Simulation summary

## Ca₂ZrSnO₆ [P4/mmm, No. 123]
DFT-PBEsol results
remark: without LO-TO splitting
ω_max(Γ): 817 cm-1

## PtPdSi [F4̄3m, No. 216]
SevenNet-0 (machine-learned potential) results
remark: without LO-TO splitting
ω_max(Γ): 290 cm-1

## AlBN2 [P3m1], +0.75% shear strain between [1-100] and [11-20]
DFT-PBE results
remark: without LO-TO splitting
ω_max(Γ): 1003 cm-1

## graphite (C) [P63/mmc], +2% biaxial strain in the (0001) plane
DFT (LDA) results
remark: without LO-TO splitting
ω_max(Γ): 1445 cm-1
lab value: unstrained C (graphite, P63/mmc): highest zone-centre phonon 1588 cm⁻¹ (E1u infrared-active mode, infrared spectroscopy)

## Ge₃Si₅ [Pmm2, No. 25], under biaxial strain of +3% in the (001) plane, other dimensions fixed
Tersoff (force field) results
remark: without LO-TO splitting
ω_max(Γ): 480 cm-1

## TiAl [P6̄m2, No. 187], biaxially strained by +2% in the (0001) plane
PET-OMat-S (machine-learned potential) results
remark: without LO-TO splitting
ω_max(Γ): 341 cm-1

## Pt5Ge2Si3 [C2/m]
MACE-MPA-0 (machine-learned potential) results
remark: without LO-TO splitting
ω_max(Γ): 358 cm-1

## RuNiAgAl₂ [I4mm, No. 107]
MACE-MPA-0 (machine-learned potential) results
remark: without LO-TO splitting
ω_max(Γ): 290 cm-1

## SnZrS2Se2 [P2/m]
rev-vdW-DF2 results
remark: without LO-TO splitting
ω_max(Γ): 297 cm-1

## BN [P6̄m2, No. 187], biaxially strained by +4.5% in the (0001) plane
DFT (LDA) results
remark: without LO-TO splitting
ω_max(Γ): 1155 cm-1
lab value: unstrained BN (hexagonal, AA' stacking, P63/mmc): highest zone-centre phonon 1367 cm⁻¹ (infrared spectroscopy)

## ScBCO, ultrathin sheet
DFT-PBEsol results
remark: without LO-TO splitting
ω_max(Γ): 728 cm-1

## TiTaRu₂ [Fm3̄m, No. 225], P = 12 GPa
SevenNet-0 (machine-learned potential) results
remark: without LO-TO splitting
ω_max(Γ): 197 cm-1

## Pb₃As₂O₈ [C2, No. 5]
PET-OMAD-S (machine-learned potential) results
remark: without LO-TO splitting
ω_max(Γ): 790 cm-1

## BAl₃Sb₄ [Amm2, No. 38]
DFT-PBEsol results
remark: without LO-TO splitting
ω_max(Γ): 488 cm-1

## MgHgZn₃Te₅ [R3m, No. 160]
PET-MAD-S 1.6 (machine-learned potential) results
remark: without LO-TO splitting
ω_max(Γ): 286 cm-1

## ScN [P6₃mc, No. 186], same cell size and shape as InN
PET-OMAD-S+D3(BJ) (machine-learned potential) results
remark: without LO-TO splitting
ω_max(Γ): 517 cm-1
lab value: ScN (Fm-3m): highest zone-centre phonon 340.7 cm⁻¹ (film, spectroscopic ellipsometry)

## rock-salt ZnO [Fm-3m], -0.5% biaxial strain in the (001) plane
DFT-PBEsol results
remark: without LO-TO splitting
ω_max(Γ): 253 cm-1
lab value: ZnO (P63mc): highest zone-centre phonon 552 cm⁻¹ (the silent B1 mode, at 10 K, by inelastic neutron scattering, on a single crystal)

## NiTi [P21/m], -4.5% biaxial strain in the (010) plane, other dimensions held
DFT-r2SCAN results
remark: without LO-TO splitting
ω_max(Γ): 311 cm-1

## R8 Si
DFT-PBEsol results
remark: without LO-TO splitting
ω_max(Γ): 482 cm-1
lab value: Si (Fd-3m): highest zone-centre phonon 523 cm⁻¹ (298 K, Raman scattering)

## In₄P₃As [Cm, No. 8]
PET-OMat-S (machine-learned potential) results
remark: without LO-TO splitting
ω_max(Γ): 311 cm-1

## CuCd [Pm3̄m, No. 221]
DFT-PBEsol results
remark: without LO-TO splitting
ω_max(Γ): 172 cm-1

## CsCl-type ZnLa
DFT-PBEsol results
remark: without LO-TO splitting
ω_max(Γ): 122 cm-1

## MoSi2-type Au₂Al
MACE-MPA-0 (machine-learned potential) results
remark: without LO-TO splitting
ω_max(Γ): 173 cm-1

## TiPd₂Cd [P4/mmm, No. 123]
DFT-PBEsol results
remark: without LO-TO splitting
ω_max(Γ): 227 cm-1